Computed values

Al3B2Sb5 (I-4m2), -4.5% biaxial strain in the (001) plane, other dimensions held; MGGAC; calculated smallest direct gap 0.634 eV
Al8N2P4SbAs (Fmm2), +4.5% uniaxial strain along [001]; HSE06 (remark: doubtful); calculated smallest direct gap 0.548 eV
silica (P21), +4.5% shear strain between [100] and [010]; r2SCAN; calculated smallest direct gap 6.310 eV; vs observed: unstrained SiO2 (P42/mnm): optical gap = 8.75 eV (single crystal, 290 K, optical absorption threshold)
CTe2 (Pbcn), +1.2% biaxial strain in the (001) plane; DD-PBE0; calculated smallest direct gap 1.979 eV